Simulation summary

Compound & Space group & System & Theory & Theoretical band gap [eV] & experimental value \\
\hline
Ca2CdO3 (calcium cadmium oxide) & Immm, no. 71 & (001) facet, d_slab = 15.0 Å & hybrid DFT (HSE06) & 2.59 & - \\
SrPdZnSn2 intermetallic & - & (100)-oriented film, about 9 Å thick, orientation given in the ordered crystal's axes, with gold in place of the outermost palladium & DFT-PBEsol & 0.00 & - \\
CaSb (calcium antimonide) & P6_3/mmc, no. 194 & - & HSEsol+SOC & 0.00 & - \\
H2 Hf1 S2 & C2/m, no. 12 & - & rVV10 & 1.25 & - \\
Ba5Mg4Ga & - & (110) film, about 9 Å thick ({110} on the underlying cubic axes), with Al for the outermost Ga & hybrid DFT (HSE06) & 0.00 & - \\
FePt4Pd intermetallic & - & (101)-oriented film, ~11 Å thick, outermost Pt replaced by Co & HSE12s & 0.00 & - \\
Ba2IrO3 (barium iridium oxide) & Immm, no. 71 & (010) facet, d_slab = 8.0 Å & HSE03 & 0.00 & - \\
RbSrCl2Br & P4/mbm & - & MVS & 6.02 & - \\
ordered Cd0.4Zn0.6S (100) surface & C2, no. 5 & d_slab = 4.4 Å & HISS & 2.87 & - \\
TaNi2AlGe2 & I4mm & - & optB88-vdW & 0.00 & - \\
Ca4Pd2Au & R-3m & (10-11) surface, 12.7 Å film & vdW-DF3-opt1 & 0.00 & - \\
Pt3Ir2Al intermetallic & Cmmm, no. 65 & - & hybrid DFT (HSE06) & 0.00 & - \\
LaIrZn intermetallic & - & (11-20)-oriented film, ~11 Å thick, outermost Ir replaced by Pt & HSE03 & 0.00 & - \\
MgTiIrGa & F-43m & (110) surface, 6.6 Å film & hybrid DFT (HSE06) & 0.00 & - \\
F1 O3 Sc1 Sr2 (100) surface & P4/nmm, no. 129 & d_slab = 6.0 Å & DFT-PBEsol & 2.53 & bulk F1 O3 Sc1 Sr2 (K2MgF4-type layered perovskite, I4/mmm): band gap 5.38 eV (powder, diffuse reflectance spectroscopy) \\
TbOCl & P4/nmm & - & DFT-PBEsol & 0.00 & - \\
Pt2Ni intermetallic & I4/mmm, no. 139 & - & optB86b-vdW & 0.00 & - \\
VW8Mo4 & R-3m & (10-11) surface, 3.8 Å film & hybrid DFT (HSE06) & 0.00 & - \\
RhSn2 intermetallic & I4/mcm, no. 140 & (101) facet, d_slab = 10.6 Å & hybrid DFT (HSE06) & 0.00 & bulk RhSn2 (C16, I4/mcm): band gap 0 eV (a metal, no gap) \\
TiGa2 & I41/amd & (001) surface, 18.1 Å film & vdW-DF-cx & 0.00 & - \\
Ni2Cu3AlIn4 & Cm & - & HISS & 0.00 & - \\
TaH2 (tantalum hydride) & - & (111)-oriented film, ~10 Å thick, outermost H replaced by O & hybrid DFT (HSE06) & 0.00 & - \\
Al2VO5 (aluminum vanadium oxide) & Cmcm, no. 63 & (001) facet, d_slab = 4.8 Å & hybrid DFT (HSE06) & 2.34 & - \\
perovskite YScO3 (001) surface & - & d_slab = 5.4 Å & HSE12 & 5.12 & YScO3 (phase not stated): band gap 5.8 eV (film, co-sputtered on Ge) \\